First-principles data

Q: What does DFT (PBEsol) give for SrPdSb2O6 (R3)?
A: The formation energy is -1.32 eV per atom.

Task: estimate the hybrid DFT (HSE06) result for hexagonal AuAgCs₆Se₂ (P6̄m2).
Answer: computed band gap 2.17 eV

Task: estimate the DFT (LDA) result for trigonal Sn₂Zr₂S₇Se (P3m1) (remark: doubtful: it includes the strain energy of another functional's geometry).
Answer: formation energy -1.07 eV per atom

Q: What does RPA@r2SCAN give for cubic NbTaK₂O₆ (Fm3̄m)?
A: The energy relative to the Cm structure is 4.24 meV/atom.

Task: estimate the HSE06+D3 result for carbon dioxide-III (-1.2% uniaxial strain along [100]).
Answer: electron effective mass 0.71 electron masses

Q: What does revTPSS give for rhombohedral Al₄Co₂Mn (R3̄m)?
A: The density of states within about 0.2 eV of the Fermi level is 0.407 states/eV per atom, the spin polarisation near the Fermi level is -17.60 % and the largest spin moment on one atom is 2.789 μB.

Task: estimate the hybrid DFT (HSE06) result for rhombohedral Bi₂Sn₂Mg (R3̄m).
Answer: density of states within about 0.2 eV of the Fermi level 0.288 states/eV per atom

Task: estimate the vdW-DF-cx result for cubic plutonium (Pu) (Fm3̄m) (remark: not the ground state).
Answer: magnetic moment 4.28 μB per atom

Q: What does DFT (PBEsol) give for WTa5Ag2 (P-4m2) (remark: without LO-TO splitting)?
A: The highest zone-center phonon is 219 cm⁻¹.

Q: What does DFT (PBEsol) give for tetragonal MgHg₂Te₃ (I4/mmm)?
A: The elastic constant C33 is 78.78 GPa, the elastic constant C44 is 15.92 GPa, the Poisson's ratio (Hill average) is 0.318, the longitudinal speed of sound in a polycrystal is 3.174 km/s, the transverse speed of sound in a polycrystal is 1.641 km/s and the elastic Debye temperature is 182.7 K.

Task: estimate the DFT (r2SCAN) result for In2PbMnCl6 (R-3).
Answer: formation energy -1.26 eV per atom

Task: estimate the PBEsol+U result for tetragonal YMg₄Na₃ (P4/mmm).
Answer: density of states within about 0.2 eV of the Fermi level 0.685 states/eV per atom

Task: estimate the DFT (PBEsol) result for tetragonal Na₂SiMoN₄ (I4̄) (+3% biaxial strain in the (001) plane).
Answer: energy relative to the unstrained cell 7.844 meV/atom and mean in-plane stress, positive in tension 3.026 GPa

Task: estimate the DFT (r2SCAN) result for TiTaO4 (P21/c).
Answer: mean distance from the Ti site to its 8 nearest neighbours 2.316 Å

Task: estimate the DFT (r2SCAN) result for kesterite CZSiS (I4̄).
Answer: volume 17.9 Å³ per atom
In experiments on Cu2ZnSiS4 (Pmn21), the volume is 18.26 Å³/atom (296 K, diffraction).

Task: estimate the r2SCAN-L result for Ag3HgSe2 (R32) (remark: doubtful: it includes the strain energy of another functional's geometry).
Answer: formation energy -0.02 eV per atom

Task: estimate the TASK result for Cs2TlAlCl6 (Fm-3m) (+0.75% biaxial strain in the (111) plane).
Answer: hole mass (harmonic mean over directions) 1.538 m_e

Q: What does PET-OMat-S (machine-learned potential) give for hexagonal AgLuO₂ (P6₃/mmc) (+3.38% shear strain between [0001] and [1-100])?
A: The energy relative to the unstrained cell is 0.660 meV/atom and the shear stress is 0.379 GPa.

Task: estimate the HSE06+D3 result for cinnabar (mercury(II) sulfide) (P3₂21) (-0.75% biaxial strain in the (11-20) plane).
Answer: lattice constant c 9.547 Å, density 7.684 g/cm³, mean distance to the nearest neighbour 2.367 Å, shortest distance from Hg to its first shell of neighbours 2.367 Å and strain normal to the (11-20) plane 0.397 %
As measured, unstrained HgS (red, hexagonal, P3121) has a density of 8.17 g/cm³ (298 K). As measured, unstrained HgS (α (cinnabar), P3121) has c = 9.495 Å (X-ray diffraction).

Task: estimate the vdW-DF3-opt1 result for tetragonal Pd₄Sr₂As₃ (I4̄m2) (+1% biaxial strain in the (001) plane).
Answer: density of states within about 0.2 eV of the Fermi level 0.423 states/eV per atom, energy relative to the unstrained cell 1.295 meV/atom and mean in-plane stress, positive in tension 1.226 GPa

Q: What does HSE06+D3 give for triclinic C₂₀H₁₆Br₂ (P1̄)?
A: The lattice constant a is 4.419 Å, the lattice constant b is 7.518 Å, the lattice constant c is 12.51 Å, the density is 1.707 g/cm³, the mean distance to the nearest neighbour is 1.180 Å and the shortest distance from H to its first shell of neighbours is 1.082 Å.

Task: estimate the PET-OMAD-S (machine-learned potential) result for tetragonal CdTa₈ (I4/mmm).
Answer: lowest optical phonon at the zone centre (negative if imaginary) 54.08 cm⁻¹

Task: estimate the hybrid DFT (HSE06) result for NbCuAl (Imma).
Answer: volume 14.6 Å³ per atom

Task: estimate the DFT (LDA) result for rhombohedral SnLa₂SrO₆ (R3̄) (on the lattice of CaLa2SnO6).
Answer: electron effective mass 0.60 electron masses